Task: estimate the r²SCAN result for zincblende SiGe (+1.5% biaxial strain in the (001) plane).
Answer: volume 21.7 Å³/atom

Q: What does MACE-MPA-0 (machine-learned potential) give for trigonal Co2 Ni1 Si6 (P-3m1) (-1.2% uniaxial strain along [0001])?
A: The volume is 13.0 Å³/atom.

Q: What does GGA-PBEsol give for rhombohedral Cr1 N2 Ti1 (R-3m)?
A: The volume is 8.8 Å³/atom.

Q: What does SevenNet-l3i5 (machine-learned potential) give for trigonal Ga1 In2 P3 (P3m1)?
A: The volume is 24.6 Å³/atom.

Task: estimate the SCAN result for fcc elemental ruthenium.
Answer: volume 13.5 Å³/atom
Measurements on Ru (P63/mmc) find a volume of 13.57 Å³/atom (diffraction).

Task: estimate the r²SCAN result for trigonal C5 Mo2 Ta1 W2 (P3m1) (P3m1 order with 7% unlike pairs).
Answer: volume 10.6 Å³/atom

Task: estimate the GGA-PBEsol result for Ga3PAsSb (P3m1).
Answer: volume 23.7 Å³/atom

Task: estimate the GGA-PBE result for tetragonal Cd1 Pb1 S1 Te1 (P4/mmm) (at 2 GPa).
Answer: volume 27.5 Å³/atom